foordite (SnNb₂O₆), -1.2% uniaxial strain along [100]
functional: DFT-PBEsol
static permittivity: 70.2

scheelite-type YVO₄
functional: DFT-PBEsol
static permittivity: 16.4
experiment: YVO4 (I41/amd): static permittivity 11.03 (polycrystal, microwave TE01δ resonator)

Ca₂HfSnO₆ in C2/m, on the lattice of Sr2HfSnO6
functional: DFT-PBEsol
static permittivity: 54.6

clinopyroxene MgGeO₃ in C2/c
functional: DFT-PBEsol
static permittivity: 8.7
experiment: MgGeO3 (Pbca): static permittivity 6.8 (polycrystal, microwave dielectric measurement)

LuBiO3 in R-3, at 2 GPa
functional: DFT-PBEsol
static permittivity: 26.6

BaMgPH in P6₃mc, -1% biaxial strain in the (0001) plane
functional: DFT-PBEsol
static permittivity: 12.9

BaCaO₂ in P6₃/mmc
functional: DFT (r2SCAN)
static permittivity: 18.1

Rb₂ThPbSeS₃ in Pm, on the lattice of K2ThPbSeS3
functional: DFT-PBEsol
static permittivity: 15.5

Zn₄InGaO₇ in P6₃/mmc, -2.4% biaxial strain in the (0001) plane
functional: DFT (r2SCAN)
static permittivity: 9.9

Be₂CdZn₂S₅ in R3m
functional: DFT (r2SCAN)
static permittivity: 8.6

ZnAlPSe in R3m
functional: DFT-PBEsol
static permittivity: 10.3

Ca2MgO3 in P-3m1
functional: DFT-PBEsol
static permittivity: 14.5